First-principles data

| Crystal | Symmetry | Method | Remark | ΔEf [eV/atom] | lab value |
|---|---|---|---|---|---|
| monoclinic CNTi₄Zr₄ | C2/m, no. 12 | HSE06 | doubtful: it includes the strain energy of another functional's geometry | -0.57 | - |
| C3GeSi10 | R3m | r²SCAN | - | 0.36 | - |
| monoclinic AgAuIn₄Ni₂ | P2/m, no. 10 | r2SCAN+rVV10 | - | -0.12 | - |
| AlB2-type chromium diboride | - | r²SCAN | - | -0.34 | formation enthalpy = -119 kJ/mol (at 298 K, by solute-solvent drop calorimetry) |
| monoclinic As₄Rh₃V | Pm, no. 6 | PBEsol | - | -0.50 | - |
| tetragonal LuPdSn₂ | P4/nmm, no. 129 | optPBE-vdW | doubtful: it includes the strain energy of another functional's geometry | -0.57 | - |
| FeCoSi | P63/mmc | PBEsol | - | -0.43 | - |
| orthorhombic AgAuMg₂S₄ | Cmmm, no. 65 | MACE-MPA-0 (machine-learned potential) | - | -0.63 | - |
| hexagonal BaCd₂ | P6/mmm, no. 191 | PBEsol | - | -0.32 | - |
| trigonal ordered PtS₁.₅Te₀.₅ | P3m1, no. 156 | HSE06+D3(BJ) | doubtful: it relaxed to a cell whose proportions differ from the given one's by over 8% | -0.46 | - |
| tetragonal CoLaPtSi₂ | P4/nmm, no. 129 | vdW-DF2 | - | -0.73 | - |
| La2C2N4O | C2/c | r2SCAN+rVV10 | doubtful: it includes the strain energy of another functional's geometry | -1.58 | - |
| GeH3BrClF | Pnma | r2SCAN+rVV10 | - | -0.47 | - |
| orthorhombic MnRu₃ | Pmmn, no. 59 | SevenNet-0 (machine-learned potential) | - | 0.00 | - |
| monoclinic BrPdSe | C2/m, no. 12 | rev-vdW-DF2 | - | -0.41 | - |
| monoclinic CoFe₂Ni₃ | Cm, no. 8 | RPA@PBEsol | doubtful: it includes the strain energy of another functional's geometry | -0.03 | - |